First-principles data

When Sm3ScO6 (space group R-3) is calculated with r2SCAN meta-GGA (remark: 4f levels left out), the calculated band gap is 4.91 eV. When Ba2Y2O5 (space group C2/m) is calculated with HSE06 hybrid DFT, the calculated band gap is 4.35 eV. We ran r2SCAN meta-GGA on Ni5SiB (space group P4/nbm) and found that its calculated band gap is 0.00 eV. When Hf2MoO6 (space group P21/c) is calculated with HSE06 hybrid DFT, the calculated band gap is 0.00 eV. We ran HSE06 hybrid DFT on hexagonal CdTe and found that its calculated band gap is 1.56 eV. In experiments on CdTe (wurtzite, P63mc), the band gap is 1.53 eV (nanostructure, micro-photoluminescence). When scheelite-type CaMoO4 (space group I41/a) is calculated with an optimally tuned hybrid with spin-orbit coupling, the calculated band gap is 5.86 eV. In the lab, it shows a band gap of 4.5 eV (tetragonal scheelite, single crystal, optical absorption). We ran HSE06 hybrid DFT on FeCrTeO6 (space group P42nm) and found that its calculated band gap is 2.81 eV. When BiO(CH4N2)(CH4PO3N2)(CH5PO3N2)2(OH)2 (space group P1) is calculated with HSE06+D3, the calculated band gap is 3.77 eV. When SrCaO2 (space group I41/amd) is calculated with HSE06 hybrid DFT, the calculated band gap is 5.02 eV. We ran HSE06 hybrid DFT on ordered Ba0.5Sr0.5TiO3 (space group P4/mmm) and found that its calculated band gap is 3.27 eV. When Ba0.5Sr0.5TiO3 (alloy, Pm-3m) is measured, the optical gap is 3.96 eV (film). When Ti3SiN (space group Cmcm) is calculated with r2SCAN+rVV10, the calculated band gap is 0.00 eV. We ran HSE06 with spin-orbit coupling on ordered ZnSiSb0.5As1.5 (space group C2) and found that its calculated band gap is 1.28 eV. We ran DFT-LDA on Zr4AlC3 (space group P63/mmc) and found that its calculated band gap is 0.00 eV. We ran DD-r2SCANH with spin-orbit coupling on Sr2P2S6 (space group P21/c) and found that its calculated band gap is 5.03 eV. When MgZn2Se3 (space group Imm2) is calculated with evGW0, the calculated band gap is 3.49 eV. We ran HSE06 hybrid DFT on SrAl2SiO3N2 (space group P212121) and found that its calculated band gap is 4.44 eV. We ran DD-RSH-CAM with spin-orbit coupling on MgIn2S4 (space group P4122) and found that its calculated band gap is 2.51 eV. We ran HSE06 hybrid DFT on Ga3O3N (space group Imm2) and found that its calculated band gap is 2.38 eV. We ran r2SCAN meta-GGA on PbAu2F8 (space group I422) and found that its calculated band gap is 2.36 eV. When LiNb3O8 (space group P21/c) is calculated with HSE06 hybrid DFT, the calculated band gap is 4.73 eV. Measurements on LiNb3O8 (P21/c) find a band gap of 3.76 eV (powder, diffuse reflectance). When LiGeSbSe3 (space group Pmn21) is calculated with HSE06 hybrid DFT, the calculated band gap is 0.36 eV. When Na4TeO5 (space group P-1) is calculated with r2SCANh, the calculated band gap is 3.91 eV. When Zn8Ge4Si4P15N (space group P1) is calculated with r2SCANh, the calculated band gap is 1.83 eV. When CoRu3In (space group Cm) is calculated with r2SCAN meta-GGA, the calculated band gap is 0.00 eV.